First-principles data

## LiMnNbO4 (P4322, tetragonal)
DFT (PBE) results
largest spin moment on one atom: 4.402 μB

## K6Mn7O14 (R-3)
PBE+U results
largest spin moment on one atom: 3.950 μB

## NaMn7O7F (P3m1), +1.6% uniaxial strain along [0001]
r2SCAN meta-GGA results
remark: not the ground state
largest spin moment on one atom: 4.531 μB

## Mn3FeNi4 (P4/mmm, tetragonal), +2% (001) biaxial strain, out-of-plane dimension fixed
DFT (PBEsol) results
largest spin moment on one atom: 3.474 μB
mean in-plane stress, positive in tension: 6.423 GPa

## BaMnSb2 (I4/mmm), +0.5% biaxial strain in the (001) plane
DFT (PBE) results
largest spin moment on one atom: 3.795 μB
energy relative to the unstrained cell: 0.362 meV/atom
mean in-plane stress, positive in tension: 0.378 GPa
expt.: BaMnSb2 (I4/mmm): ordered moment 3.95 μB (for Mn, at 4 K, by neutron diffraction, on a single crystal)

## Cs2MoNaF6 (Fm-3m, cubic), -2.4% equibiaxial strain in (111)
DFT (PBE) results
largest spin moment on one atom: 1.695 μB
energy relative to the unstrained cell: 4.551 meV/atom
mean in-plane stress, positive in tension: -1.730 GPa

## Cs4MnNi3F12 (R-3m)
PBEsol+U results
largest spin moment on one atom: 4.688 μB

## CdCoTa2O7 (Ima2, orthorhombic)
PBE+U results
largest spin moment on one atom: 2.750 μB

## YBiCr2O6 (R3, rhombohedral), +2.4% equibiaxial strain in (0001)
BLYP results
largest spin moment on one atom: 2.806 μB

## CuIn2GeO6 (P-6m2, hexagonal), +3% equibiaxial strain in (11-20)
DFT-LDA results
largest spin moment on one atom: 0.570 μB
energy relative to the unstrained cell: 10.61 meV/atom
mean in-plane stress, positive in tension: 5.236 GPa

## LiPdCrF6 (P-31c)
r2SCAN meta-GGA results
largest spin moment on one atom: 2.810 μB

## CuAlCr4S8 (F-43m, cubic), at 12 gigapascals
SCAN results
largest spin moment on one atom: 2.883 μB
expt.: CuAlCr4S8 (F-43m) at ambient pressure: ordered moment 2.2 μB (for Cr, 2 K, powder neutron diffraction)